- MoW5CoIr in Pmm2: GGA-PBE heat of formation 0.1 eV/atom
- MnReS4 in P-1, sheet, 1 layer: PET-OMat-S+D3(BJ) (machine-learned potential) heat of formation -0.6 eV/atom
- PtPdTe₂ in Pm: r²SCAN (remark: doubtful: it includes the strain energy of another functional's geometry) heat of formation -0.3 eV/atom
- Al2PSb in R3m: PET-MAD-S 1.6 (machine-learned potential) heat of formation -0.4 eV/atom
- InAl2N3 in Cmc21: GGA-PBEsol heat of formation -0.9 eV/atom
- ordered Sb₂S₁.₅Te₁.₅ in Cm: LDA (remark: doubtful: it includes the strain energy of another functional's geometry) heat of formation -0.2 eV/atom
- Al₄NiPt₂Ir in Pmm2: WC (remark: doubtful: it includes the strain energy of another functional's geometry) heat of formation -0.8 eV/atom
- antifluorite sodium monoxide: MACE-MPA-0 (machine-learned potential) heat of formation -1.3 eV/atom; vs expt.: formation enthalpy -99.45 kcal/mol (291 K)
- ferroelectric orthorhombic zirconium(IV) oxide: LDA (remark: doubtful: it includes the strain energy of another functional's geometry) heat of formation -3.9 eV/atom; vs expt.: ZrO2 (monoclinic, P21/c): formation enthalpy -1080 kJ/mol, or -3.73 eV/atom (298 K)
- ordered W₀.₅Mo₀.₅Se₂ in Pmmn, isolated sheet, number of layers: 1: revPBE (remark: doubtful: it includes the strain energy of another functional's geometry) heat of formation -0.6 eV/atom
- NbAs in I41md: AM05 (remark: doubtful: it includes the strain energy of another functional's geometry) heat of formation -0.7 eV/atom
- BeZr₅ in R32: PET-OMAD-S (machine-learned potential) heat of formation 0.1 eV/atom
- 1T-platinum(IV) selenide, isolated sheet, number of layers: 1: r2SCAN+SOC (remark: doubtful: it includes the strain energy of another functional's geometry) heat of formation -0.4 eV/atom
- high-temperature clinoenstatite (magnesium metasilicate) in C2/c: GGA-PBEsol heat of formation -2.9 eV/atom; vs expt.: MgSiO3 (I): formation enthalpy -1548.9 kJ/mol (298.15 K, HF solution calorimetry)
- TiMo2SnS8 in C2/m: LDA (remark: doubtful: it includes the strain energy of another functional's geometry) heat of formation -0.8 eV/atom
- ordered Ta₀.₅Nb₀.₅P in Imm2: LDA (remark: doubtful: it includes the strain energy of another functional's geometry) heat of formation -1.1 eV/atom
- Cd5Zn3S4Se4 in Cm: GGA-PBEsol heat of formation -0.6 eV/atom
- InY2AlN4 in P3m1: PET-OMat-S (machine-learned potential) heat of formation -1.0 eV/atom
- Nb₂Ti₂CN₃ in I4/mmm: PET-OMat-S (machine-learned potential) heat of formation -1.2 eV/atom
- Ga₂Y in P6/mmm: optB88-vdW (remark: doubtful: it includes the strain energy of another functional's geometry) heat of formation -0.7 eV/atom; vs expt.: formation enthalpy -204 kJ/mol (give or take 0.024, by direct synthesis calorimetry)
- BiSbSeTe₂ in R3m, isolated sheet, number of layers: 1: PBE+D3(BJ) heat of formation -0.2 eV/atom
- Zn4S3Te in P3m1: PET-OMat-S (machine-learned potential) heat of formation -0.7 eV/atom
- Ti3Sn in Pm-3m: PET-OMAD-S (machine-learned potential) heat of formation -0.3 eV/atom
- zinc silicon diphosphide (ZnSiP₂) in R3m: PET-MAD-S 1.6 (machine-learned potential) heat of formation -0.3 eV/atom; vs expt.: ZnSiP2 (I-42d): formation enthalpy -123.9 kJ/mol
- 4H-stannic sulfide: LDA (remark: doubtful: it includes the strain energy of another functional's geometry) heat of formation -0.5 eV/atom; vs expt.: SnS2 (P-3m1): formation enthalpy -153.6 kJ/mol (298 K)
- ordered ZnIn₀.₅Ga₀.₅AlO₄ in C2/m: SevenNet-l3i5 (machine-learned potential) heat of formation -2.1 eV/atom
- Sn₂InPt₃Lu₃ in Amm2: GGA-PBE heat of formation -1.0 eV/atom
- Ni₂CeGe₂ in I4/mmm: SevenNet-0 (machine-learned potential) heat of formation -0.7 eV/atom
- AgSb₂AlSe₅ in P3m1: PET-OMAD-S (machine-learned potential) (remark: doubtful: it includes the strain energy of another functional's geometry) heat of formation -0.3 eV/atom
- Cu₂AuAsSe₂S₂ in Cmm2: PBE+D4 heat of formation -0.1 eV/atom
- ReMoS₄ in Pm, isolated sheet, number of layers: 1: PET-OMAD-S (machine-learned potential) (remark: doubtful: it includes the strain energy of another functional's geometry) heat of formation -0.7 eV/atom
- CdCs₂ClF₃ in Immm: GGA-PBE heat of formation -2.2 eV/atom